DFT results

Task: estimate the optPBE-vdW result for Ti3Rh [Cmcm].
Answer: atomic volume 15.8 Å3/atom

Task: estimate the DFT-PBEsol result for ordered In0.25Ga0.75P0.5Sb0.5 [P3m1].
Answer: atomic volume 25.6 Å3/atom

Task: estimate the hybrid DFT (HSE06) result for YPdP [P63/mmc] (biaxial ε∥ = +3%, (0001) plane).
Answer: atomic volume 19.3 Å3/atom

Q: What does DFT (r2SCAN) give for ordered Si0.5Ge0.5 [Imm2] (biaxial ε∥ = -0.8%, (001) plane)?
A: The atomic volume is 22.3 Å3/atom.

Task: estimate the DFT (r2SCAN) result for CuCNS [P63mc] (biaxial ε∥ = -1%, (10-10) plane).
Answer: atomic volume 16.8 Å3/atom
Experiment gives unstrained CuCNS (Pbca) a volume of 16.53 Å³/atom (diffraction).

Task: estimate the PET-OMat-S (machine-learned potential) result for InHgBi2P2 [Pm].
Answer: atomic volume 26.8 Å3/atom

Q: What does hybrid DFT (HSE06) give for YAu2Ge2 [I4/mmm]?
A: The atomic volume is 19.7 Å3/atom.

Q: What does rVV10 give for HfW2O8 [P-3m1] (+1.6% biaxial strain in the (0001) plane) (remark: doubtful: it relaxed to a cell whose proportions differ from the given one's by over 8%)?
A: The atomic volume is 15.3 Å3/atom.

Task: estimate the DFT-PBEsol result for ordered BeZnS1.25Se0.75 [P3m1].
Answer: atomic volume 17.7 Å3/atom

Q: What does PET-OMat-S+D3(BJ) (machine-learned potential) give for K3TeH [Pm-3m]?
A: The atomic volume is 29.2 Å3/atom.

Task: estimate the PBE0 result for CaBeF4 [I41/a].
Answer: atomic volume 11.0 Å3/atom

Task: estimate the hybrid DFT (HSE06) result for Sn3InN [Pm-3m].
Answer: atomic volume 22.1 Å3/atom

Q: What does DFT (r2SCAN) give for ordered Cd0.5Hg0.25Zn0.25Se0.75S0.25 [Pmm2]?
A: The atomic volume is 26.4 Å3/atom.

Q: What does PET-OMAD-S (machine-learned potential) give for Ti2BP [P63/mmc]?
A: The atomic volume is 13.1 Å3/atom.

Q: What does DFT-PBEsol give for SrAgSi3 [I4mm]?
A: The atomic volume is 19.2 Å3/atom.

Q: What does hybrid DFT (HSE06) give for cobalt monosilicide [Pnma] (+0.5% axial strain in the [010] direction)?
A: The atomic volume is 11.2 Å3/atom.

Task: estimate the DFT-PBEsol result for ordered PbS0.75Te0.25 [C2/m].
Answer: atomic volume 27.5 Å3/atom

Q: What does DFT-PBEsol give for Lu2CN2O2 [P63/mmc]?
A: The atomic volume is 12.9 Å3/atom.

Task: estimate the PET-OMat-S (machine-learned potential) result for ordered In0.75Al0.25As0.5P0.5 [P3m1].
Answer: atomic volume 26.4 Å3/atom

Q: What does PET-OMat-S (machine-learned potential) give for NaRhSe2 [P-3m1]?
A: The atomic volume is 21.0 Å3/atom.

Task: estimate the MACE-MPA-0 (machine-learned potential) result for Au4O3 [I41/amd].
Answer: atomic volume 16.7 Å3/atom

Q: What does hybrid DFT (HSE06) give for ordered FeAl1.5Ga0.5 [C2] (biaxial ε∥ = -1%, (001) plane)?
A: The atomic volume is 12.2 Å3/atom.

Q: What does r2SCAN+rVV10 give for tin diselenide [R-3m] (at 6 gigapascals)?
A: The atomic volume is 23.4 Å3/atom.
Experimentally, SnSe2 (P-3m1) at ambient pressure has a volume of 25.73 Å³/atom (diffraction).

Task: estimate the DFT (r2SCAN) result for Pb2SrS3 [Immm].
Answer: atomic volume 27.0 Å3/atom

Q: What does hybrid DFT (HSE06) give for YCuP [P-6m2]?
A: The atomic volume is 17.6 Å3/atom.

Q: What does PET-OMat-S (machine-learned potential) give for Zr3MnO [Pm-3m]?
A: The atomic volume is 18.1 Å3/atom.

Q: What does hybrid DFT (HSE06) give for Mn2Fe3 [Fmmm] (at 6 gigapascals) (remark: doubtful: it relaxed to a cell whose proportions differ from the given one's by over 8%)?
A: The atomic volume is 13.6 Å3/atom.

Task: estimate the MACE-MPA-0 (machine-learned potential) result for Y2MnRu3Si4 [C222].
Answer: atomic volume 16.8 Å3/atom

Task: estimate the PET-OMat-S (machine-learned potential) result for chalcopyrite-type CuPN2 (+1.6% axial strain in the [001] direction).
Answer: atomic volume 9.8 Å3/atom

Q: What does DFT (r2SCAN) give for CaSnTe2 [P4/mmm]?
A: The atomic volume is 32.5 Å3/atom.

Q: What does DFT-PBEsol give for Fe2IrAu [C2/m]?
A: The atomic volume is 13.6 Å3/atom.

Q: What does DFT-PBEsol give for Ba2AlAsO6 [Fm-3m]?
A: The atomic volume is 11.7 Å3/atom.